DFT results

At the DFT-LDA level, tetragonal BiOBr (P4/nmm) (-0.75% uniaxial strain along [100]) shows a calculated band gap E_g of 2.06 eV. As measured, unstrained BiOBr (P4/nmm) has a band gap of 2.8 eV.

According to DFT (PBEsol), β-Si3N4 (+2.4% uniaxial strain along [1-100], other dimensions held) has an avg. NN distance r_NN of 1.749 angstrom, a minimum first-shell coordination distance d_min of Si of 1.748 angstrom and a longest Si bond length in the first coordination shell of 1.763 angstrom.

According to LDA+U, GdNaO2 (I41/amd) (+1% biaxial strain in the (001) plane) has a net magnetization of 1.75 μ_B/atom.

According to DFT-LDA, SiP2O7 (P63/m) (+2% biaxial strain in the (0001) plane) has an electron effective mass m* of 0.69 m0.

According to DFT (PBE), MgBa2B6O12 (R-3) has a lattice parameter along the a axis of 7.151 angstrom, a lattice constant c of 17.07 angstrom, a density ρ of 3.663 g/cm3 and an avg. NN distance r_NN of 1.531 angstrom. As measured, it has a = 7.094, c = 16.721 Å (single crystal, single-crystal X-ray diffraction).

According to DFT (PBEsol), ordered In0.75Ga0.25P (Pmm2) has a volume per atom of 24.0 Å3/atom.

At the HSE06 hybrid DFT level, a two-dimensional crystal of HfSnS2Se2 (remark: doubtful) shows an ionization potential of 6.23 eV.

At the DFT (PBEsol) level, Cu7Co2Fe3 (P-4m2) (at 16 GPa) shows a net magnetization of 0.92 μ_B/atom.

According to PBE0+D3(BJ)-ATM, 3C-SiC (F-43m) has a calculated band gap E_g of 2.95 eV. In experiments on it, the band gap is 2.36 eV (3C, approximate).

At the GW (G0W0@PBE) level, ordered Cs0.5K0.5Cl (R-3m) (+1% biaxial strain in the (0001) plane, other dimensions held) shows a calculated E_g (direct) of 7.622 eV.

At the vdW-DF level, AlBN2 (P3m1) shows a heat of formation of -1.20 eV per atom.

At the PBE+U level, V3AgBa4O12 (Im-3m) shows a net magnetization of 0.00 μ_B/atom.

According to rVV10, Hf2ZrSSe5 (P3m1) (+1% uniaxial strain along [0001]) has a volume per atom of 25.6 Å3/atom.

According to DFT-LDA, Al2GaB2As5 (Imm2) has a lowest q = 0 optical phonon frequency ν_opt (minus sign if imaginary) of 67.60 1/cm.

According to DFT (PBE), Cu3NaOS (R3m) has a shear modulus (VRH average) of 4.63 GPa, an E_Hill of 13.33 GPa, an elastic tensor component C11 of 41.90 GPa, an elastic tensor component C12 of 32.41 GPa and an elastic tensor component C13 of 32.07 GPa.

According to HSE06@PBE, TaY3O7 (Cmcm) has a calculated E_g (direct) of 5.471 eV.

According to r2SCAN meta-GGA, double perovskite BiYBa2O6 has a ν_H of 0.254, a longitudinal wave velocity of the polycrystalline aggregate of 5.737 km/s, a v_t (polycrystal) of 3.296 km/s and a Debye temperature from elastic wave velocities of 432.9 K.

According to DFT (PBE), ordered Sn0.375Si0.125Ge0.5 (P3m1) (-1% biaxial strain in the (11-20) plane) has a lattice parameter along the a axis of 4.241 angstrom, a lattice constant c of 14.04 angstrom, a density ρ of 5.066 g/cm3, an avg. NN distance r_NN of 2.562 angstrom, a minimum first-shell coordination distance d_min of Ge of 2.452 angstrom and a longest Ge bond length in the first coordination shell of 2.658 angstrom.

At the HSE06@PBE level, GaBNAs (P-6m2) (+1% uniaxial strain along [11-20]) shows a calculated E_g (direct) of 1.232 eV.

At the DFT (PBEsol) level, Sn2MnZr (Pmm2) (spins ferromagnetic) shows a mean density of states in a window of roughly ±0.4 eV centred on E_F of 0.737 states/eV per atom, a degree of spin polarisation around E_F of -20.45 % and a largest local magnetic moment (spin contribution) of 3.159 μ_B.

According to PET-MAD-S 1.6 (machine-learned potential), skutterudite Ru4LaP12 (-0.5% biaxial strain in the (001) plane) has an energy difference ΔE with respect to the unstrained lattice of 0.711 meV per atom and a mean biaxial stress (tension positive) of -1.518 GPa.

According to MACE-MPA-0 (machine-learned potential), Fe2Ni2Co (I4/mmm) has a lowest q = 0 optical phonon frequency ν_opt (minus sign if imaginary) of 155.1 1/cm.

According to LAK, A-type Y2O3 has a volume per atom of 13.9 Å3/atom. Measurements on Y2O3 (Ia-3) find a volume of 14.90 Å³/atom (295 K, diffraction).

According to PBE+D3(BJ), MoTaSe4 (P-6m2) (-1.2% uniaxial strain along [1-100]) has an average lateral strain of 0.248 %.

At the PET-OMat-S (machine-learned potential) level, ordered Ta0.5Nb0.5O2 (P-421m) shows a compression modulus of 230 GPa.

According to MS2, a two-dimensional crystal of FeS has a calculated band gap E_g of 0.00 eV.

According to PET-MAD-S 1.6 (machine-learned potential), In6SbAs2P3 (P31m) (-2% biaxial strain in the (0001) plane) has a volume per atom of 27.2 Å3/atom.

According to DFT (PBEsol), Ge5C3 (Cm) (+3% biaxial strain in the (001) plane) has a longest Ge bond length in the first coordination shell of 2.415 angstrom and a strain perpendicular to the (001) plane of -2.164 %.

According to DFT (PBEsol), Pb2STe (C2/m) has a lattice parameter along the a axis of 7.515 angstrom, a unit cell dimension b of 13.23 angstrom, a lattice constant c of 7.545 angstrom, a density ρ of 8.095 g/cm3, an avg. NN distance r_NN of 2.979 angstrom and a lattice parameter β (conventional cell) of 109.6 °.

At the PBE+U level, Mn9ZrO15 (Cm) shows a volume per atom of 11.1 Å3/atom.

According to DFT-LDA, BaSr2Ge3O9 (P4/mmm) (+4.5% biaxial strain in the (110) plane) has a mean density of states in a window of roughly ±0.4 eV centred on E_F of 0.222 states/eV per atom.

According to r2SCAN+rVV10, Pt2MoTaSe8 (P-6m2) (-0.8% uniaxial strain along [1-100]) has an average lateral strain of 0.191 %.